DFT results

* Cu1 Mn1 O2 (P-1): r2SCAN+rVV10 highest spin moment of any atom 3.670 μ_B; vs experimental value: ordered moment = 3.03 μB (triclinic low-temperature crednerite (C-1 setting), for Mn, 4 K, neutron powder diffraction)
* CuCoVO4 (Cmcm): PBE+U highest spin moment of any atom 2.710 μ_B
* Cu1 F8 Mn2 Sr1 (Cmmm): DFT-HSE06 (remark: doubtful) highest spin moment of any atom 4.631 μ_B
* C2 Cu1 F6 O6 S2 (P-1): DFT-r2SCAN highest spin moment of any atom 0.743 μ_B
* Cr1 Cs4 Se4 (I-42m): DFT-HSE06 highest spin moment of any atom 2.413 μ_B
* C2 Cu1 K2 O6 (Fdd2), pressurized to 3 GPa: AM05 highest spin moment of any atom 0.528 μ_B
* Ca1 O2 V1 (C2/m): TASK highest spin moment of any atom 2.602 μ_B
* Ba1 Fe2 O14 P4 (C2/c): DD-r2SCANH (remark: not the ground state) highest spin moment of any atom 4.327 μ_B
* La2 Mg1 Mn1 O6 (R-3): HLE17 highest spin moment of any atom 2.954 μ_B
* Mg7 Mn1 O8 (P4/mmm), [110] axis strained uniaxially by +1%: mBJ highest spin moment of any atom 4.495 μ_B, median photon energy hν for optical transitions 13.40 eV
* Cs2 F6 Mn1 (P-3m1): rSCAN highest spin moment of any atom 2.523 μ_B
* Mn1 Ru3 W2 (P4/mmm): mBEEF (remark: not the ground state; doubtful) highest spin moment of any atom 2.883 μ_B
* Br6 Fe1 Na1 Rb2 (Fm-3m): M06-SX (remark: not the ground state) highest spin moment of any atom 4.109 μ_B
* K2 Mn1 O8 Sr1 V2 (P-3m1): N12 highest spin moment of any atom 4.364 μ_B
* F2 I2 Ru1 (Cmmm): r2SCAN+rVV10 (remark: doubtful: the result may have an error that comes from the set-up or the analysis) highest spin moment of any atom 1.231 μ_B
* Nd2MnO4 (I4/mmm): PBEsol+U highest spin moment of any atom 3.047 μ_B
* Cu1 Fe1 S3 (R-3): HSEsol highest spin moment of any atom 2.072 μ_B
* tetragonal ZnV2O4, +3% (001) biaxial strain: DFT-HSE06 highest spin moment of any atom 1.824 μ_B; vs experimental value: unstrained ZnV2O4 (I41/amd): ordered moment = 0.65 μB (for V, 1.8 K, neutron powder diffraction)
* Mn1 O4 Se1 (Cmcm), -2.25% (001) biaxial strain, out-of-plane dimension fixed: DFT-HSE06 highest spin moment of any atom 4.589 μ_B; vs experimental value: unstrained Mn1 O4 Se1 (α, NiSO4 type, Cmcm): ordered moment = 4.76 μB (for Mn, 5 K, neutron diffraction)
* Cl2 Mn1 O2 Sn2 (C2/m), spin spiral, turn angle 120°: B3LYP highest spin moment of any atom 4.505 μ_B, energy relative to the ferromagnetically initialized state -10.70 meV per Mn atom
* F6 Ni2 Pb1 (P-31m): r2SCAN+SOC highest spin moment of any atom 1.753 μ_B, largest absolute orbital contribution to an atom's magnetic moment 0.087 μ_B
* CmS2 (P21/m), [001] axis strained uniaxially by +0.8%: DFT-HSE06 highest spin moment of any atom 6.771 μ_B
* CsFeI3 (P63/mmc), spins alternating (0001) planes: WC highest spin moment of any atom 3.409 μ_B
* NaMnO2 (P-1), on the lattice of AgMnO2: DFT-PBEsol highest spin moment of any atom 3.370 μ_B; vs experimental value: unstrained NaMnO2 (P-1): ordered moment = 2.92 μB (for Mn, neutron powder diffraction)